DFT results

We ran GGA-PBEsol on MoN (P63/mmc) (-1.5% biaxial strain in the (11-20) plane, other dimensions held) and found that its theoretical VBM–CBM gap is 0.00 eV. In experiments on unstrained MoN (P63mc), the band gap is 0 eV (a metal, no gap). We ran r²SCAN on intermetallic PtPd2Tl (P4/mmm) (+0.8% biaxial strain in the (001) plane) and found that its mean density of states in a window of roughly ±0.2 eV centred on E_F is 0.768 states/eV per atom, its Fermi velocity averaged over the Fermi surface is 3.704 10⁵ m/s, its energy difference ΔE with respect to the unstrained lattice is 0.632 meV atom⁻¹ and its average in-plane stress (tensile positive) is 0.853 GPa. When chromium gold silicide (Cr2Au5Si) (Pbam) is calculated with PET-OMat-S (machine-learned potential) (remark: not the ground state), the average volume per atom is 17.0 Å³ per atom. We ran HSE on Al4SnSiTe2 (I-4) (+2% biaxial strain in the (001) plane) and found that its theoretical VBM–CBM gap is 1.50 eV. We ran HSE on calcium ruthenium oxide (CaRuO4) (I41/amd) and found that its spectral reflectance at 589 nm is 13.13 %, its RI at 589 nm is 2.136, its absorption index k at 589 nm is 0.000, its RI at 193 nm is 2.334 and its absorption index k at 193 nm is 0.792. When wurtz-kesterite Ag2S4SiZn is calculated with DFT-LDA, the theoretical VBM–CBM gap is 1.77 eV. Experiment gives it a band gap of 3.28 eV (monoclinic, direct). When intermetallic Nb2PtPd3 (Pmm2) is calculated with GGA-PBEsol, the formation energy is -0.54 eV per atom. We ran GGA-PBEsol on Ca3Cl2Fe2O4 (I4/mmm) and found that its frequency of the lowest Γ-point optical mode (negative values denote imaginary frequencies) is 101.6 cm^-1. When Mg2Mn2S3Te (R3m) (on the lattice of Mg2Hg2S3Te) is calculated with HSE, the largest atomic spin magnetic moment is 4.565 μ_B. We ran MACE-MPA-0 (machine-learned potential) on intermetallic WOs2Ni (P4/mmm) and found that its arithmetic mean of the Voigt and Reuss shear moduli is 157.0 GPa, its Young's modulus (Voigt–Reuss–Hill average) is 408.6 GPa, its C11 is 523.9 GPa, its C12 is 223.3 GPa, its C13 is 275.6 GPa and its C33 is 483.6 GPa. We ran r²SCAN on Mg3LiCu2 (P4/mmm) (on the lattice of Mg3LiAg2) and found that its theoretical VBM–CBM gap is 0.00 eV. We ran BLYP on platinum nickel germanide (PtNi3Ge4) (Pm) (+4.5% uniaxial strain along [010]) (remark: doubtful: it relaxed to a cell whose proportions differ from the given one's by over 8%) and found that its average volume per atom is 16.2 Å³ per atom. We ran r²SCAN on intermetallic RhNi (I41/amd) and found that its average volume per atom is 12.2 Å³ per atom. When In2Si2O7 (Fd-3m) (+2% biaxial strain in the (001) plane) is calculated with HSE, the theoretical direct band gap is 3.960 eV, the energy difference ΔE with respect to the unstrained lattice is 11.75 meV atom⁻¹ and the average in-plane stress (tensile positive) is 9.788 GPa. When Al4As3Ga2P3 (P3m1) is calculated with r²SCAN, the average volume per atom is 21.6 Å³ per atom. We ran LDA+SOC on niobium manganese telluride (NbMn3Te4) (P-43m) and found that its magnetic moment per atom is 1.40 μB per atom.